DFT results

Compound & Symmetry & Functional & Bulk elastic modulus [GPa] & measured \\
\hline
MnFe$_{2}$GeN & No. 140 & r2SCAN meta-GGA & 129 & - \\
CuRhO$_{2}$ & No. 194 & r²SCAN+U & 180 & - \\
Ba$_{2}$WO$_{4}$ & No. 139 & r2SCAN meta-GGA & 130 & - \\
2H-MoTe$_{2}$ & - & r²SCAN+rVV10 & 40 & bulk modulus = 39.4 GPa (by x-ray diffraction under pressure, on a powder) \\
In$_{11}$S$_{16}$ & No. 12 & DFT (PBEsol) & 55 & - \\
La$_{4}$Ti$_{2}$W$_{7}$O$_{27}$ & No. 150 & r2SCAN meta-GGA & 217 & - \\
LaO & No. 225 & DFT (PBEsol) & 141 & - \\
Pb & No. 194 & r2SCAN meta-GGA & 44 & Pb (Fm-3m): bulk modulus = 43 GPa (298 K, isothermal) \\
Hg$_{2}$VO$_{3}$ & No. 12 & r2SCAN meta-GGA & 38 & - \\
double perovskite Ba$_{2}$InNbO$_{6}$ & - & r2SCAN meta-GGA & 157 & - \\
WB$_{2}$S$_{4}$ & No. 194 & r²SCAN+rVV10 & 57 & - \\
LiBeP & No. 160 & r2SCAN meta-GGA & 79 & - \\
LiGaSb$_{4}$ & No. 22 & r²SCAN+rVV10 & 28 & - \\
TiRuTe & No. 216 & r²SCAN+rVV10 & 163 & - \\
Ga$_{2}$S$_{3}$ & No. 36 & r2SCAN meta-GGA & 34 & Ga2S3 (Cc): bulk modulus = 49 GPa (powder, high-pressure X-ray diffraction data of Lai et al.) \\
Hf$_{3}$Au$_{4}$Sn$_{4}$ & No. 121 & r2SCAN meta-GGA & 107 & - \\
CsInBi2Sb2 & Pnma & r2SCAN meta-GGA & 20 & - \\
Na2NiTiO4 & P2/m & r2SCAN meta-GGA & 128 & - \\
ordered Sn$_{2}$SiSe$_{1.5}$S$_{2.5}$ & No. 1 & r²SCAN+rVV10 & 24 & - \\
PdBe2 & Pnma & r2SCAN meta-GGA & 166 & - \\
Bi$_{5}$Ir$_{2}$O$_{12}$ & No. 12 & r2SCAN meta-GGA & 121 & - \\
Al$_{7}$Sn$_{2}$GeSiSb$_{7}$ & No. 156 & r²SCAN+rVV10 & 58 & - \\
Sr5Rh2Pd2Ge4H5F & I-4m2 & DFT (PBEsol) & 59 & - \\
Pb$_{3}$Bi$_{2}$Te$_{6}$ & No. 151 & r²SCAN+rVV10 & 33 & - \\